First-principles data

| compound | space group | system | theory | volume [Å³/atom] | expt. |
|---|---|---|---|---|---|
| fcc tin | - | - | r2SCAN meta-GGA | 27.3 | Sn (I41/amd): volume = 27.06 Å³/atom (298 K, diffraction) |
| MoWN2 | Pmm2, no. 25 | - | DFT-LDA | 9.8 | - |
| MoSiC2 | P-4m2, no. 115 | (001)-plane biaxial strain: +1% | AM05 | 11.7 | - |
| HfO2 (hafnia) | P4_2/nmc, no. 137 | -0.8% uniaxial strain parallel to [100] | DFT (PBEsol) | 10.9 | unstrained HfO2 (P21/c): volume = 11.53 Å³/atom (diffraction) |
| PbTiSr2O6 | P4/mmm, no. 123 | - | DFT (PBEsol) | 13.4 | - |
| ScIn3Al2N6 | P3m1 | +4.5% uniaxial strain along [0001] | PET-OMAD-S (machine-learned potential) | 13.9 | - |
| Sn2NiAg5 | Pmmn, no. 59 | (100)-plane biaxial strain: -0.8% | PET-OMat-S (machine-learned potential) | 18.2 | - |
| RuFeCr2N | P4/mmm, no. 123 | at 1.5 GPa | DFT (PBEsol) | 10.4 | - |
| HfAl2CaO6 | Imm2, no. 44 | - | DFT (PBE) | 10.2 | - |
| MgCdGe2P4 | I-4 | -1.2% biaxial strain in the (001) plane | DFT (PBEsol) | 21.8 | - |
| Ti | Im-3m | - | EAM (force field) | 17.8 | volume = 17.68 Å³/atom (298 K, diffraction) |
| Co3RuSi8 | R-3m, no. 166 | at 8 GPa | GFN1-xTB (tight binding) | 13.8 | - |
| GaInPAs | P3m1, no. 156 | (0001)-plane biaxial strain: -1.2% | PET-OMAD-S (machine-learned potential) | 23.7 | - |
| Cu3Co5 | P-6m2, no. 187 | (0001)-plane biaxial strain: -2.4% | SevenNet-l3i5 (machine-learned potential) | 10.9 | - |
| Pd3Ir | P-6m2, no. 187 | at 2 GPa | PET-OMat-S (machine-learned potential) | 14.9 | - |
| Ru5CoLu2B4 | Cmmm, no. 65 | - | PET-OMAD-S (machine-learned potential) | 12.3 | - |
| FeNi2 | I4/mmm | - | DFT (PBEsol) | 10.6 | - |
| HfZrTiN3 | P3m1 | +0.8% biaxial strain in the (0001) plane | DFT (PBEsol) | 11.0 | - |
| MoIrO5 | Amm2, no. 38 | (001)-plane biaxial strain: +1.6% | SevenNet-0 (machine-learned potential) | 14.0 | - |
| lonsdaleite germanium | - | - | DFT-LDA | 22.3 | Ge (Fd-3m): volume = 22.64 Å³/atom (298 K, diffraction) |
| Cd5Zn5S2Te8 | Cm | +1% biaxial strain in the (100) plane | MACE-MPA-0 (machine-learned potential) | 31.6 | - |
| ReWO6 | P4/mmm, no. 123 | +2% uniaxial strain parallel to [001] | PET-OMAD-S (machine-learned potential) | 13.7 | - |
| InGa2As2Bi | P3m1, no. 156 | - | PET-OMat-S (machine-learned potential) | 28.7 | - |
| V2YF11 | I4/mcm, no. 140 | - | PBE+U | 13.7 | - |